Computed values

[PBE] CdZnSe2 in P-4m2 (remark: doubtful): static dielectric constant = 11.8
[TPSS] Hf2ZrCr2N5 in R3m, +1% biaxial strain in the (0001) plane: magnetic moment = 0.48 μB per atom
[PET-OMAD-S (machine-learned potential)] Al2GaP2As in P3m1, (10-10) in-plane biaxial strain of +1.5%: energy relative to the unstrained cell = 4.291 meV/atom, mean in-plane stress, positive in tension = 2.155 GPa
[PBE] GeHf2O6 in C222 (remark: doubtful): hole mass (harmonic mean over directions) = 2.789 m_e
[PET-OMAD-S (machine-learned potential)] fluorite-type CoSi2 in Fm-3m: volume = 12.5 Å³ per atom; vs experimental value: volume = 12.87 Å³/atom (diffraction)
[PBEsol] YSc2InN4 in I-4m2: electron effective mass = 0.28 electron masses
[r2SCAN] TiSnSe4, sheet, +1.5% biaxial strain in its plane (remark: without LO-TO splitting): highest zone-center phonon = 265 cm⁻¹
[PBEsol] HfSi3O8 in P-4m2: volume = 19.8 Å³ per atom
[PET-OMAD-S+D3(BJ) (machine-learned potential)] ordered YSc0.5Al0.5N2 in P2/m: bulk modulus = 188 GPa
[PBEsol] LiAu2 in P6/mmm (remark: doubtful): volume = 17.0 Å³ per atom
[PET-OMAD-S (machine-learned potential)] Mg2ZnSi2 in P2/c: shear modulus (Hill average) = 18.77 GPa, Young's modulus (Hill average) = 50.88 GPa
[PBEsol] Pt2AgCu5 in Cmmm, (010) in-plane biaxial strain of -0.75%: energy relative to the unstrained cell = 0.899 meV/atom, mean in-plane stress, positive in tension = -1.160 GPa
[RPBE] delta′-niobium(III) nitride in P6_3/mmc: density of states within about 0.2 eV of the Fermi level = 0.314 states/eV per atom, mean Fermi velocity = 4.202 10⁵ m/s
[PBEsol] half-Heusler HfCoBi: electron effective mass = 1.46 electron masses
[PBE] PtIrSi in F-43m: formation energy = -0.63 eV per atom
[r2SCAN] ScCu2 in I4/mmm: volume = 14.9 Å³ per atom
[RPBE] lithium fluoride: volume = 8.9 Å³ per atom; vs experimental value: volume = 8.17 Å³/atom (diffraction)
[LAK] wurtzite cadmium(II) selenide, [11-20]–[1-100] shear strain: +1.5%: calculated smallest direct gap = 1.615 eV; vs experimental value: unstrained CdSe (hexagonal, P63mc): band gap = 1.7 eV
[MACE-MPA-0 (machine-learned potential)] ScPb2BiO6 in P4/mmm: formation energy = -1.71 eV per atom
[PBE] WNbVSi6 in P2: volume = 13.7 Å³ per atom
[GFN1-xTB (tight binding)] W2MoReS8 in Pmm2 (remark: doubtful: it relaxed to a cell whose proportions differ from the given one's by over 8%): lowest optical phonon at the zone centre (negative if imaginary) = 20.79 cm⁻¹
[rVV10] ordered GeTe0.5Se0.5 in Pmc2_1, (001) in-plane biaxial strain of +1.2%: volume = 28.2 Å³ per atom
[optB88-vdW] GeBiSbSe4 in Cm: formation energy = -0.34 eV per atom
[r2SCAN] Ta2Al3C4 in P6_3/mmc, pressurized to 2.5 GPa: change in volume = -1.076 %
[MACE-MPA-0+D3(BJ) (machine-learned potential)] ordered AgTa0.5Nb0.5O3 in R-3: lowest optical phonon at the zone centre (negative if imaginary) = -93.84 cm⁻¹
[r2SCAN+rVV10] NbSn2S6 in P-3m1: volume = 21.9 Å³ per atom
[PET-OMat-S (machine-learned potential)] InGaO3 in Cm, -3.6% uniaxial strain along [010], other dimensions held: energy relative to the unstrained cell = 12.83 meV/atom, uniaxial stress, positive in tension = -9.116 GPa
[PBEsol] Cs2ScInF6 in Fm-3m: calculated smallest direct gap = 4.279 eV
[r2SCAN] Co2NiSi6 in Immm: density of states within about 0.2 eV of the Fermi level = 0.222 states/eV per atom
[r2SCAN] ordered GaP0.5Sb0.5 in P-4m2: elastic Debye temperature = 335.3 K
[PBE] In4SSe5, sheet (remark: doubtful): electron effective mass = 0.26 electron masses
[PBEsol] NbMo2CrN4 in P2/m, ε_[100] = +2.25%, uniaxial: magnetic moment = 0.06 μB per atom